HgF2 [Fm-3m], at 2.5 GPa; PBE0@PBE; calculated band-gap energy: 3.7 eV
AlP [R-3m], on the lattice of GaP; PBE; calculated E_g^dir: 0.762 eV [expt.: unstrained AlP (phase not stated): smallest direct gap = 3.62 eV (77 K)]
ThY [Pm-3m]; PBEsol; formation energy per atom: 0.2 eV/atom
Ga2PCl [P3m1]; PET-OMat-S (machine-learned potential) (remark: doubtful: it includes the strain energy of another functional's geometry); formation energy per atom: -0.3 eV/atom
GeSiO4 [Fmmm], at 16 GPa; LDA; effective mass of electrons: 0.61 m_e
CrFeAlSb [P21], +1% uniaxial strain along [001]; PBE (remark: doubtful: the average over energy may be far from the value at the Fermi level itself, and can even change the other way); near-Fermi-level density of states (DOS, window half-width ≈ 0.2 eV): 0.567 states/eV per atom; spin polarization P close to the Fermi level: -35.38 %
h-boron nitride [P6_3/mmc], -1.2% biaxial strain parallel to (0001); vdW-DF-cx; effective mass of electrons: 0.45 m_e
NaCl-type barium telluride; LDA; V/N: 41 Å³/atom [expt.: volume = 42.62 Å³/atom (diffraction)]
Ni7CoSi4 [P-3m1], at a pressure of 5 GPa; r2SCAN; calculated band-gap energy: 0.0 eV
ZrHfPbBaO6 [I-4]; PBEsol; formation energy per atom: -3.0 eV/atom
Zn3HgTe4 [P3m1]; PBEsol (remark: doubtful: the gap is so narrow that the bands may be inverted); orientationally averaged effective hole mass (harmonic average): 0.089 m_e
NiPdSi2 [Pmc2_1]; r2SCAN (remark: doubtful: it includes the strain energy of another functional's geometry); formation energy per atom: -0.5 eV/atom